Cs2BiSbTe4 (C2/m, monoclinic) / PET-MAD-S 1.6 (machine-learned potential) / compression modulus 25 GPa
Cs2KGaF6 (Fm-3m, cubic) / GGA-PBE / compression modulus 34 GPa
cubic calcium titanate, pressurized to 2.5 GPa / PET-OMat-S (machine-learned potential) / compression modulus 185 GPa [measured: CaTiO3 (perovskite, Pnma): bulk modulus 177 GPa (isotropic aggregate)]
CsGeBrCl2 (P4/mmm, tetragonal) / PET-OMat-S (machine-learned potential) / compression modulus 25 GPa
ordered GeS0.5Se0.5 (Pmn2_1, orthorhombic) / LDA / compression modulus 43 GPa
B1 tin carbide / GGA-PBEsol / compression modulus 149 GPa
ordered Sn0.125Si0.875 (P-4m2, tetragonal), in the GeSi7 lattice / GFN1-xTB (tight binding) / compression modulus 100 GPa
SrSi2-type barium disilicide / GGA-PBE / compression modulus 53 GPa [measured: BaSi2 (Pnma): bulk modulus 27.9 GPa]
alpha-quartz silica / CHGNet 0.3.0 (machine-learned potential) / compression modulus 45 GPa [measured: bulk modulus 37 GPa (quartz, adiabatic)]
ordered Cs0.5Rb0.5Au (Fm-3m, cubic) / GGA-PBEsol / compression modulus 18 GPa
ordered Ta0.5Nb0.5N (Imm2, orthorhombic) / SevenNet-l3i5 (machine-learned potential) / compression modulus 282 GPa
RuO2 (P42/mnm) / PET-MAD-S 1.6 (machine-learned potential) / compression modulus 244 GPa [measured: bulk modulus 270 GPa (single crystal, high-pressure single-crystal X-ray diffraction)]